{"compound": "ScAuO2", "space_group": "P63/mmc", "system": "on the lattice of ScAgO2", "method": "rev-vdW-DF2", "calculated smallest valence-to-conduction band gap at the same k-point [eV]": 1.838}
{"compound": "rock-salt CaS", "space_group": "Fm-3m", "system": "+0.8% biaxial strain in the (111) plane", "method": "r²SCAN", "calculated smallest valence-to-conduction band gap at the same k-point [eV]": 3.618, "measured": "unstrained CaS (Fm-3m): smallest direct gap = 5.34 eV"}
{"compound": "otavite (CdCO3)", "space_group": "R-3c", "method": "DFT-LDA", "calculated smallest valence-to-conduction band gap at the same k-point [eV]": 3.744}
{"compound": "Be2C", "space_group": "Fm-3m", "system": "+1.6% biaxial strain in the (001) plane, other dimensions held", "method": "HSE06@PBE", "calculated smallest valence-to-conduction band gap at the same k-point [eV]": 4.785}
{"compound": "zinc-blende BP", "space_group": "F-43m, no. 216", "system": "uniaxially strained by +1% along [111], zero transverse strain", "method": "PBE+D3(BJ)", "calculated smallest valence-to-conduction band gap at the same k-point [eV]": 3.273, "measured": "BP (F-43m): smallest direct gap = 4.25 eV (film, photo- and electroreflectance)"}
{"compound": "rock-salt SrS", "space_group": "Fm-3m, no. 225", "method": "GGA-PBEsol", "calculated smallest valence-to-conduction band gap at the same k-point [eV]": 2.770, "measured": "smallest direct gap = 4.83 eV (NaCl type, single crystal, 2 K, direct gap at X point)"}
{"compound": "cubic K3Bi", "space_group": "Fm-3m", "method": "HSE", "calculated smallest valence-to-conduction band gap at the same k-point [eV]": 0.819}
{"compound": "alpha-GaF3", "method": "GGA-PBEsol", "calculated smallest valence-to-conduction band gap at the same k-point [eV]": 4.989, "measured": "band gap = 9.8 eV"}
{"compound": "B1 Ga1 P2", "space_group": "R3m, no. 160", "system": "(0001) in-plane biaxial strain of +3%, no out-of-plane cell relaxation", "method": "PBE0@PBE", "calculated smallest valence-to-conduction band gap at the same k-point [eV]": 2.461}
{"compound": "InAl2N3", "space_group": "P3m1", "method": "GGA-PBE", "calculated smallest valence-to-conduction band gap at the same k-point [eV]": 1.098}
{"compound": "ordered Sc0.5Al0.5N", "space_group": "P4/mmm, no. 123", "system": "[110] axis strained uniaxially by -1.5%", "method": "GLLB-SC", "calculated smallest valence-to-conduction band gap at the same k-point [eV]": 2.165}
{"compound": "C1 Si1", "space_group": "P3m1, no. 156", "method": "GGA-PBEsol", "calculated smallest valence-to-conduction band gap at the same k-point [eV]": 2.743, "measured": "C1 Si1 (3C, F-43m): smallest direct gap = 6.0 eV (298 K)"}
{"compound": "O2 Sn1", "space_group": "I-42d, no. 122", "method": "GGA-PBE", "calculated smallest valence-to-conduction band gap at the same k-point [eV]": 2.442, "measured": "O2 Sn1 (P42/mnm): band gap = 3.5 eV (n-type electrode)"}
{"compound": "F1 La1 S1", "space_group": "P4/nmm, no. 129", "system": "+1.5% isotropic strain within the (001) plane", "method": "DFT-LDA", "calculated smallest valence-to-conduction band gap at the same k-point [eV]": 1.332, "measured": "unstrained F1 La1 S1 (P4/nmm): band gap = 2.8 eV (optical absorption edge)"}
{"compound": "ordered GaAs0.75Sb0.25", "space_group": "I-42m, no. 121", "method": "GGA-PBEsol", "calculated smallest valence-to-conduction band gap at the same k-point [eV]": 0.172, "measured": "GaAs0.75Sb0.25 (alloy, F-43m): band gap = 1.08 eV (film, 300 K, photoemission)"}
{"compound": "wurtzite ZnO", "space_group": "P6_3mc, no. 186", "system": "+1% isotropic strain within the (0001) plane", "method": "HSE", "calculated smallest valence-to-conduction band gap at the same k-point [eV]": 2.519, "measured": "unstrained ZnO (P63mc): band gap = 3.2 eV (bulk)"}
{"compound": "zinc-blende ZnSe", "system": "uniaxially strained by -2.4% along [001], zero transverse strain", "method": "DFT-LDA", "calculated smallest valence-to-conduction band gap at the same k-point [eV]": 1.152, "measured": "unstrained ZnSe (F-43m): band gap = 2.7 eV (bulk)"}
{"compound": "wurtzite AlN", "system": "at a pressure of 5 GPa", "method": "WC", "calculated smallest valence-to-conduction band gap at the same k-point [eV]": 4.396, "measured": "AlN (hexagonal, P63mc) at ambient pressure: band gap = 6.0 eV"}
{"compound": "K1 Na2 Sb1", "space_group": "Fm-3m, no. 225", "method": "PBE0@PBE", "calculated smallest valence-to-conduction band gap at the same k-point [eV]": 2.025, "measured": "band gap = 1.0 eV"}
{"compound": "zinc-blende AlAs", "space_group": "F-43m, no. 216", "system": "uniaxially strained by +2.25% along [111], zero transverse strain", "method": "HSE", "calculated smallest valence-to-conduction band gap at the same k-point [eV]": 2.593, "measured": "unstrained AlAs (zinc blende, F-43m): smallest direct gap = 3.03 eV (300 K)"}
{"compound": "Br1 Cl1 Pb1", "space_group": "P4/nmm, no. 129", "method": "GLLB-SC", "calculated smallest valence-to-conduction band gap at the same k-point [eV]": 4.788}
{"compound": "Al4 As1 Bi3", "space_group": "P-4m2, no. 115", "method": "PBE0", "calculated smallest valence-to-conduction band gap at the same k-point [eV]": 1.304}
{"compound": "ordered AlSb0.5P0.5", "space_group": "P3m1, no. 156", "method": "GGA-PBEsol", "calculated smallest valence-to-conduction band gap at the same k-point [eV]": 0.229}
{"compound": "ordered In0.5Ga0.5P", "space_group": "P3m1, no. 156", "system": "keeping the InAlP2 lattice", "method": "GGA-PBEsol", "calculated smallest valence-to-conduction band gap at the same k-point [eV]": 0.584, "measured": "unstrained In0.5Ga0.5P (alloy, F-43m): band gap = 1.9 eV (298 K, direct, random alloy (disordered Ga/In))"}
{"compound": "cubic BAs", "space_group": "F-43m, no. 216", "system": "at a pressure of 2.5 GPa", "method": "HSE06@PBE", "calculated smallest valence-to-conduction band gap at the same k-point [eV]": 4.119, "measured": "BAs (zinc blende, F-43m) at ambient pressure: smallest direct gap = 4.12 eV (300 K, spectroscopic ellipsometry)"}
{"compound": "KO3Cl phase II", "space_group": "R3m, no. 160", "method": "r²SCAN", "calculated smallest valence-to-conduction band gap at the same k-point [eV]": 5.586, "measured": "KO3Cl (P21/m): band gap = 8.0 eV (reflection and photoemission yield spectra)"}
{"compound": "xenotime YPO4", "space_group": "I4_1/amd, no. 141", "method": "mBJ", "calculated smallest valence-to-conduction band gap at the same k-point [eV]": 7.694, "measured": "optical gap = 8.55 eV (powder, 7 K, exciton peak in VUV luminescence excitation spectrum)"}
{"compound": "vacancy-ordered double perovskite Cs2PbCl6", "space_group": "Fm-3m", "method": "HSE06@PBE", "calculated smallest valence-to-conduction band gap at the same k-point [eV]": 2.570}
{"compound": "LiTlSe2", "space_group": "I-42d", "method": "HSE", "calculated smallest valence-to-conduction band gap at the same k-point [eV]": 1.693}
{"compound": "t-ZrO2", "system": "at a pressure of 7.5 GPa", "method": "GGA-PBEsol", "calculated smallest valence-to-conduction band gap at the same k-point [eV]": 4.135, "measured": "ZrO2 (tetragonal, P42/nmc): smallest direct gap = 5.87 eV (film, nanostructure, 5 nm layers in Al2O3 nanolaminate, Al2O3 absorption subtracted, optical transmission and reflection)"}
{"compound": "As1 Ca2 I1", "space_group": "R-3m, no. 166", "method": "PBEsol+D3", "calculated smallest valence-to-conduction band gap at the same k-point [eV]": 1.779}
{"compound": "InGaN2", "space_group": "P-4m2", "method": "GGA-PBEsol", "calculated smallest valence-to-conduction band gap at the same k-point [eV]": 0.292, "measured": "In0.5Ga0.5N (alloy, wurtzite, P63mc): band gap = 1.75 eV (film, 295 K, optical absorption)"}